Calculated properties

PBE gives neutral F in an interstitial position in ordered Ge0.3Si0.7 (Cm) (30-atom simulation cell) (remark: doubtful) a M_tot per cell of 0.499 μB and a maximum local spin moment of 0.072 μB.

LDA predicts that Ni4CuAuIn6 (Immm) (remark: doubtful: it includes the strain energy of another functional's geometry) has an E_f of -0.2 eV/atom.

When NiAl (Pm-3m) is measured, the volume is 11.96 Å³/atom (diffraction). LDA gives B2 NiAl a V/N of 11 A^3/atom.

WC gives the (101) surface of θ-Al2Cu (I4/mcm) (3.8 Å film) a work function φ of 4.5 eV.

PBEsol gives a neutral vacancy on the N sublattice (next to 2 Al and 2 Ga) in Ga2AlN3 (Imm2) (30-atom simulation cell) a mean outward relaxation of the nearest neighbours around the defect of -0.045 angstrom and a maximum host-atom displacement of 0.100 angstrom.

PBEsol gives the (010) surface of Nb2O5 (Pmmn) (12.9 Å thick layer) a surface energy σ of 0.7 J m⁻².

vdW-DF-C09 gives a freestanding sheet of InSbSeTe2 (R3m) (layer number N = 1) (remark: doubtful) an electron affinity χ of 4.3 eV.

PBEsol predicts that Al6As2PSb3 (Cm) has a shortest nearest-neighbor distance of 2.386 angstrom.

RPBE gives InAlO3 (R32) an electron effective mass of 0.26 m₀.

PBE predicts that ilmenite-type MnTiO3 has a calculated widest gap in the density of states around EF of 1.251 eV and a calculated occupied-unoccupied gap of 1.251 eV.

PBE predicts that ordered In0.5Ga0.5As0.75Sb0.25 (Amm2) has an E_f of -0.2 eV/atom.

PBE predicts that the (11-20) surface of AgCuZn3 (P3m1) (6.4 Å thick layer) has a surface energy σ of 0.8 J m⁻².

PBE predicts that the (100) surface of VCo2NiSi2 (Pmn21) (5.4 Å thick layer) has a surface energy σ of 2.3 J m⁻².

PBEsol predicts that the (010) surface of TiSiO4 (Cmmm) (9.5 Å film) has an ionization potential of 7.4 eV.

PBE gives the (010) surface of MnP-type NiGe (5.2 Å thick layer) a nearest-neighbor distance averaged over all atoms of 2.335 angstrom, a height difference between the highest and lowest nuclei in the film of 3.374 angstrom and a shortest nearest-neighbor distance of 2.332 angstrom.

AM05 gives a neutral C vacancy (site 2 of 4) in NbSi3C4 (P3m1) (32-atom cell, from the pure elements) (remark: doubtful: it includes the strain energy of another functional's geometry) a formation enthalpy of 1.6 eV.